Q: What does PBEsol give for Tl incorporated on the In sublattice (TlIn) (3-fold site) in In2S (space group R-3m) (substitution level 1/16)?
A: The DOS within ~0.4 eV of E_F is 0.338 states/eV per atom.

Q: What does MS-PBEl give for a neutral Rh vacancy (VRh) in RhTi2Si2 (space group P4/mbm) (30-atom supercell)?
A: The DOS within ~0.4 eV of E_F is 0.562 states/eV per atom.

Q: What does HISS give for Zn7S5Te2 (space group Cm)?
A: The calculated maximum gap around the Fermi energy is 2.332 eV and the calculated energy gap between occupied and unoccupied states is 2.332 eV.

Task: estimate the HSE06 result for Ca incorporated on the Hf sublattice (CaHf) in ferroelectric orthorhombic HfO2 (substitution level 1/8).
Answer: calculated maximum gap around the Fermi energy 3.811 eV, calculated energy gap between occupied and unoccupied states 1.694 eV, total magnetization of the cell 2 μ_B and max. atomic spin moment m_s 0.580 μ_B
Experimentally, undoped HfO2 (phase not stated) has a band gap of 5.8 eV (approximate value).

Q: What does r2SCAN give for a (101)-oriented Gd2O2Te surface (space group I4/mmm) (thickness t = 11.2 Å)?
A: The max. atomic spin moment m_s is 6.756 μ_B.

Task: estimate the HSE06 result for a neutral Te antisite on the Y site (TeY) (next to 3 In, 2 Te and 10 Y) in In3Y10Te3 (space group P-62m) (32-atom supercell).
Answer: DOS within ~0.4 eV of E_F 0.638 states/eV per atom

Task: estimate the r2SCAN result for a (100)-oriented WCaO4 surface (space group I41/amd) (thickness t = 3.7 Å).
Answer: electron affinity 2.56 eV

Q: What does SCAN give for K substituting for Rb (4-fold site) in Rb2PdO2 (space group Cmc21) (1 in 12) (remark: doubtful: it includes the strain energy of another functional's geometry)?
A: The energy of substitution is -0.18 eV.

Q: What does PBEsol+DMFT give for In substituting for Li in LiNbO2 (space group P63/mmc) (1 in 8)?
A: The largest long-lived d-shell local moment in the paramagnetic state is 0.024 μ_B and the largest instantaneous d-electron local moment is 1.517 μ_B.

Task: estimate the r2SCAN result for a (001)-oriented MoW2 surface (space group Cmcm) (thickness t = 11.1 Å).
Answer: calculated energy gap 0.00 eV

Task: estimate the SG4 result for a (110)-oriented PtW4Ta5 surface (space group P4/mmm) (thickness t = 4.6 Å) (remark: doubtful: it includes the strain energy of another functional's geometry).
Answer: γ_surf 2.98 J m-2

Task: estimate the PBEsol result for Pb substituting for Ga in BaZn3Ga4 (space group P4/mmm) (1 in 16).
Answer: energy of substitution 0.39 eV

Q: What does HSE06 give for a neutral Cu antisite on the Pt site (CuPt) in AlCu2Pt (space group C2/m) (36-atom supercell, referenced to the pure elements) (remark: doubtful: it includes the strain energy of another functional's geometry)?
A: The defect formation enthalpy ΔH_f is 1.46 eV.

Task: estimate the BEEF-vdW result for a neutral Hf vacancy (VHf) in ZnRh2Hf (space group P4/mmm) (32-atom supercell, referenced to the pure elements) (remark: doubtful: it includes the strain energy of another functional's geometry).
Answer: defect formation enthalpy ΔH_f 3.23 eV

Task: estimate the PBEsol+DMFT result for Zn incorporated on the Co sublattice (ZnCo) (next to 8 Co and 4 Cr) in Co3Cr (space group P4/mmm) (substitution level 1/24).
Answer: largest long-lived d-shell local moment in the paramagnetic state 0.787 μ_B and largest instantaneous d-electron local moment 2.230 μ_B

Task: estimate the r2SCAN result for a (010) thin film of AuAsTe (about 8 Å thick, orientation given in the ordered crystal's axes, with bismuth in place of the outermost arsenic).
Answer: E_vac − E_F 4.34 eV

Task: estimate the N12 result for ordered PbS0.75Se0.25 (space group Fmm2).
Answer: calculated maximum gap around the Fermi energy 0.423 eV and calculated energy gap between occupied and unoccupied states 0.423 eV

Q: What does r2SCAN give for a (001)-oriented B1 CdO surface (thickness t = 16.5 Å)?
A: The electron affinity is 4.84 eV.

Q: What does HSE12 give for Zr4CuAs (space group P4/mcc)?
A: The DOS within ~0.4 eV of E_F is 0.605 states/eV per atom.

Task: estimate the r2SCAN+rVV10 result for Zn15AlSc4Ca4 (space group R3m) (remark: doubtful: the average over energy may be far from the value at the Fermi level itself, and can even change the other way).
Answer: DOS within ~0.4 eV of E_F 0.477 states/eV per atom

Q: What does MACE-MPA-0 (machine-learned potential) give for Ag6SnSb (space group P-6m2)?
A: The formation energy per atom is -0.01 eV per atom.

Q: What does vdW-DF-cx give for a (110)-oriented CoRuMgSi surface (space group F-43m) (thickness t = 10.3 Å) (remark: doubtful: it includes the strain energy of another functional's geometry)?
A: The γ_surf is 2.12 J m-2.

Q: What does r2SCAN give for Ge2Mg2Se3Te (space group Cm)?
A: The m_e* is 0.34 m_e.

Task: estimate the MACE-MPA-0 (machine-learned potential) result for Pd incorporated on the Co sublattice (PdCo) in Co2B (space group I4/mcm) (substitution level 1/16).
Answer: energy of substitution 0.87 eV

Task: estimate the r2SCAN+rVV10 result for 3R beta-CuCNS (space group R3m).
Answer: calculated maximum gap around the Fermi energy 2.285 eV and calculated energy gap between occupied and unoccupied states 2.285 eV
Experimentally, it has an optical gap of 3.6 eV (β, p-type, absorption edge at 345 nm, diffuse reflectance).

Q: What does r2SCAN give for Cl incorporated on the O sublattice (Cl_O) in corundum-type V2O3 (space group R-3c) (substitution level 1/24) (remark: doubtful: the cells may be in different spin or electronic states, so their differences needn't come from the stated change)?
A: The DOS within ~0.4 eV of E_F is 0.488 states/eV per atom, the spin polarization near the Fermi level is 59.87 % and the total magnetization of the cell is 23.04 μ_B.

Task: estimate the r2SCAN+rVV10 result for the (311) surface of USi3 (space group Pm-3m) (12.0 Å film).
Answer: γ_surf 2.10 J m-2

Q: What does MS0 give for a (001)-oriented SiO2 surface (space group P21/c) (thickness t = 12.3 Å)?
A: The VBM depth below vacuum is 8.58 eV.
Experiment gives SiO2 (amorphous) an ionisation energy of 9.4 eV.

Task: estimate the SCAN+rVV10 result for a neutral As-on-Ga antisite (site 5 of 5) in Ga5Al3N6As2 (space group P3m1) (48-atom cell).
Answer: DOS within ~0.4 eV of E_F 0.078 states/eV per atom

Task: estimate the HSE06 result for a (001)-oriented Sn2Au3Sr surface (space group C2/m) (thickness t = 13.2 Å).
Answer: DOS within ~0.2 eV of E_F 0.251 states/eV per atom

Q: What does r2SCAN give for a (010)-oriented BeGeN2 surface (space group Pna21) (thickness t = 11.8 Å)?
A: The calculated E_g (direct) is 2.974 eV.
Experimentally, bulk BeGeN2 (Pmc21) has a band gap of 4.9 eV (powder, diffuse reflectance).

Task: estimate the rev-vdW-DF2 result for Nb3Hf4C7 (space group C2/m).
Answer: volume per atom 11.9 Å³/atom